DFT results

evGW0 run on sillenite Bi12SiO20, geometry optimized with r2SCAN finished: calculated least direct gap = 4.26 eV
r2SCAN meta-GGA run on L12 Pt3Tm finished: volume = 17 Å³ per atom; vs lab value: volume = 16.48 Å³/atom (diffraction)
HSE06, corrected for spin-orbit coupling run on PbCuAsS3 [Pmn21] finished: calculated least direct gap = 1.34 eV; vs lab value: band gap = 1.31 eV (orthorhombic)
RPBE run on thenardite-type Cd2SiO4 finished: volume = 14 Å³ per atom
rVV10 run on spessartine (Al2Mn3Si3O12) finished: elastic constant C33 = 277 GPa, elastic constant C44 = 79.0 GPa, elastic constant C66 = 79.0 GPa; vs lab value: C44 = 95 GPa (295 K, Brillouin scattering)
revPBE+D3 run on spinel CuRh2S4 [Fd-3m] finished: longitudinal speed of sound = 5.44 km/s, transverse speed of sound = 2.37 km/s, Debye temperature = 314 K
HSE06 hybrid DFT run on Ag2Lu [I4/mmm] finished: lattice constant a = 3.673 Å, lattice constant c = 9.195 Å; vs lab value: a = 3.628, c = 9.113 Å (MoSi2 type)
HSE06+D3 run on SnTi2C MAX phase [P63/mmc] finished: lattice constant a = 3.091 Å, lattice constant c = 13.542 Å; vs lab value: a = 3.163, c = 13.679 Å (211 MAX phase)
PET-MAD, Reuss's bound at 300 K, on a structure that the potential relaxed and DFT didn't run on HfGeO4 [I41/a] finished: bulk modulus = 226 GPa; vs lab value: bulk modulus = 242 GPa
MS2 run on FeB-type NiY finished: volume = 20 Å³ per atom; vs lab value: volume = 20.34 Å³/atom (diffraction)
PBE+U run on C1b NiMnSb finished: lattice constant a = 6.048 Å; vs lab value: a = 5.9 Å (C1)
HSE06 with spin-orbit coupling run on Ba6SbB3S12 [P21/c], on the r2SCAN+rVV10 structure finished: calculated least direct gap = 3.37 eV